NbW3S7Te (P3m1, #156), neutral Nb self-interstitial, supercell size: 36 atoms; r²SCAN+D3(BJ); average DOS within approximately ±0.4 eV of the Fermi level: 0.340 states/eV per atom
Fe6Pt2PdNi (P4mm, #99), Ru at the Fe position (site 1 of 6), 16.7% Ru doping; optB88-vdW; average DOS within approximately ±0.4 eV of the Fermi level: 1.000 states/eV per atom; spin polarization near the Fermi level: -38.12 %; total spin magnetic moment of the cell: 14.29 μ_B; maximum local spin moment: 2.878 μ_B
TaW3S5Se3 (Cm, #8), neutral antisite S on the Se sublattice (site 1 of 3), supercell size: 24 atoms; MS-PBEl; average DOS within approximately ±0.4 eV of the Fermi level: 0.255 states/eV per atom
Rb2PdH4 (100) (P42/mnm, #136), 8.7 Å slab; HISS (remark: doubtful: it includes the strain energy of another functional's geometry); surface energy σ: 0.2 J/m²
MnAl (I41/amd), (101) surface, 13.2 Å film; GGA-PBEsol; surface energy σ: 2.4 J/m²
LaNiAu2 (Cmcm); PET-OMat-S (machine-learned potential); lowest optical phonon frequency at Γ (imaginary shown as negative): 55.63 1/cm
vacancy-ordered double perovskite Rb2ZrCl6 (Fm-3m); SevenNet-0 (machine-learned potential); mean atomic volume: 32 A^3/atom [lab value: volume = 29.29 Å³/atom (diffraction)]
ordered Zr2.5Ti0.5GaC (Amm2, #38); HISS; mean atomic volume: 17 A^3/atom
In3Al3As4Sb2 (Cm), neutral As vacancy (site 2 of 4), 36-atom cell; r²SCAN; computed energy gap between occupied and unoccupied states: 0.000 eV
ordered SrNi2Ge0.5Si0.5 (10-10) (P-3m1, #164), 10.5 Å slab; HISS; workfunction: 3.3 eV
ordered AlP0.75As0.25 (P3m1, #156), Si at the As position, on 1 of 4 sublattice sites; WC (remark: doubtful: the moment doesn't fit the electron count, so bands are partly filled on this k-mesh); total spin magnetic moment of the cell: 0.556 μ_B; maximum local spin moment: 0.203 μ_B
dihafnium selenide, film with its surfaces parallel to the (0001) planes, with a thickness of about 12 Å; MS1; workfunction: 4.1 eV
ordered Zn0.75Cd0.25SiAs2 (C2, #5); MS1; electron band mass: 0.14 m₀
Ti3V (Cmcm, #63); GGA-PBEsol; mean atomic volume: 16 A^3/atom
TiNb, film with its surfaces parallel to the (110) planes, thickness of about 10 Å, with substitution of the outermost Nb by Ta; LDA; workfunction: 4.6 eV
NbMo3N4 (P3m1); rMS-RPBEl; average DOS within approximately ±0.4 eV of the Fermi level: 0.353 states/eV per atom
TiSi3O8 (Immm); rigid-ion Morse (force field); Debye temperature (elastic): 911.7 K
Hf2ZrNi4As4 (I-42m, #121); r²SCAN; mean atomic volume: 17 A^3/atom
ordered CdS0.125Se0.375Te0.5 (P3m1, #156), P at the Se position (site 2 of 3), on 1 of 9 sublattice sites; r²SCAN; substitutional energy: 2.1 eV
TaRh (001) (Pmma, #51), 14.3 Å slab; vdW-DF3-opt2; average DOS within approximately ±0.4 eV of the Fermi level: 0.935 states/eV per atom
HfCoGe (P-62c, #190), Ir at the Co position (next to 6 Ge and 3 Hf), on 1 of 12 sublattice sites; GGA-PBEsol; average DOS within approximately ±0.4 eV of the Fermi level: 0.450 states/eV per atom
Au5Cu7 (C2/m, #12), neutral Au vacancy defect (next to 2 Au and 10 Cu), Au-rich environment, 36 atoms per supercell; SevenNet-l3i5 (machine-learned potential); E_form: 1.1 eV
Pt2B (P63/mmc, #194), Co at the Pt position, on 1 of 16 sublattice sites; PBEsol+SOC (remark: doubtful); total spin magnetic moment of the cell: 1.505 μ_B
CaYPd6 (P4/mmm, #123), neutral Y vacancy defect, 32-atom supercell, elemental reference states; GGA-PBEsol; E_form: 5.5 eV
2H-niobium diselenide, neutral Nb vacancy defect, Se-rich environment, 24 atoms per supercell; rev-vdW-DF2; E_form: 1.6 eV
Cr3Si-type Nb3Si, As at the Si position, on 1 of 8 sublattice sites; HSE06; average DOS within approximately ±0.4 eV of the Fermi level: 0.833 states/eV per atom
Ag2CuIn4 (110) (C2/m, #12), 4.1 Å slab; BEEF-vdW; computed band gap: 0.0 eV
GaAl6P3As4 (P-1, #2), neutral P vacancy defect (site 2 of 2), supercell size: 28 atoms; r²SCAN; average DOS within approximately ±0.4 eV of the Fermi level: 0.182 states/eV per atom
ordered CdS0.125Se0.125Te0.75 (R3m, #160), neutral Te vacancy defect (site 3 of 6), supercell size: 48 atoms; GGA-PBEsol; computed largest energy gap near the Fermi level: 0.390 eV; computed energy gap between occupied and unoccupied states: 0.390 eV
Ti2Ni2Al (P4/mbm); r²SCAN; unit cell dimension a: 6.747 Å; unit-cell edge length c: 3.028 Å; density: 5.785 g/cm^3; ⟨d_NN⟩: 2.489 Å; shortest interatomic distance: 2.449 Å
MgZrPdAg (110) (F-43m, #216), 13.9 Å slab; r²SCAN; workfunction: 3.8 eV
CrTi2Te4 (110) (C2/m, #12), 10.8 Å slab; CHGNet 0.3.0 (machine-learned potential); surface energy σ: 0.3 J/m²